Calculated properties

crystal & symmetry & system & theory & remark & result & measured \\
\hline
(110)-oriented SnSeTe surface & C2/m, monoclinic & thickness t = 3.8 Å & TM & - & theoretical band gap 1.28 eV & - \\
ZrTiSb2 & P21 & - & DFT-HSE06 & doubtful: it includes the strain energy of another functional's geometry & formation energy -0.69 eV per atom & - \\
magnesium scandium titanium sulfide Mg2ScTi3S8 & R-3m, rhombohedral & N_S (next to 1 Mg and 3 Ti), 1 out of 16 & DFT-PBEsol & - & substitution energy 0.44 eV & - \\
yttrium iridium rhodium boride Y2Ir4RhB4 & Fmmm, orthorhombic & - & DFT (LDA) & - & density of states within about 0.4 eV of the Fermi level 0.282 states/eV per atom & - \\
zinc aluminum selenide ZnAl2Se4 & P-42m, tetragonal & neutral Al_i, 56 atoms per supercell & DFT-HSE06 & - & theoretical widest gap near the Fermi level 1.968 eV; theoretical gap between filled and empty levels 0.000 eV & ZnAl2Se4 (I-4): band gap = 3.52 eV (at 13 K, by optical spectroscopy, on a single crystal) \\
lanthanum rhodium antimonide LaRhSb2 & P4/nmm, tetragonal & (101)-oriented surface, thickness t = 12.0 Å & DFT-r2SCAN & - & work function 4.13 eV & - \\
manganese rhodium arsenide MnRhAs & P63mc, hexagonal & (11-20)-oriented surface, thickness t = 4.0 Å & PBEsol+DMFT & - & largest lasting moment of a d shell in the paramagnet 3.927 μB; largest instantaneous moment of a d shell 4.020 μB & - \\
(110)-oriented Heusler ZrCo2Al surface & - & thickness t = 6.4 Å & DFT-PBEsol & - & surface energy 2.12 J/m² & - \\